[PBE] B2 TiRu (space group Pm-3m), -0.8% biaxial strain in the (110) plane: volume per atom = 14.5 A^3/atom [measured: unstrained TiRu (Pm-3m): volume 14.47 Å³/atom (diffraction)]
[revPBE] AuInSn3 (space group Cc), -0.5% biaxial strain in the (100) plane: N(E) within ~0.2 eV of EF = 0.426 states/eV per atom, average in-plane stress (tensile positive) = -0.302 GPa
[PBEsol] Nb4TaN5 (space group P-6m2): N(E) within ~0.2 eV of EF = 0.100 states/eV per atom
[PBE+D2] hexagonal MoNbS4 (space group P-6m2): N(E) within ~0.2 eV of EF = 0.429 states/eV per atom
[GFN1-xTB (tight binding)] orthorhombic AlB3As4 (space group Imm2) (remark: doubtful: it relaxed to a cell whose proportions differ from the given one's by over 8%): volume per atom = 17.2 A^3/atom
[PBE] orthorhombic Pd2CoMn (space group Pmmm), biaxially strained by +2.4% in the (100) plane: volume per atom = 14.5 A^3/atom
[r2SCAN] tetragonal perovskite PTO (remark: doubtful: it includes the strain energy of another functional's geometry): E_form = -2.59 eV per atom [measured: formation enthalpy -1194 kJ/mol (298 K, Kubaschewski's thermochemical tables)]
[WC] monoclinic SnSi4C2Ge3 (space group Cm) (remark: doubtful: it includes the strain energy of another functional's geometry): E_form = 0.26 eV per atom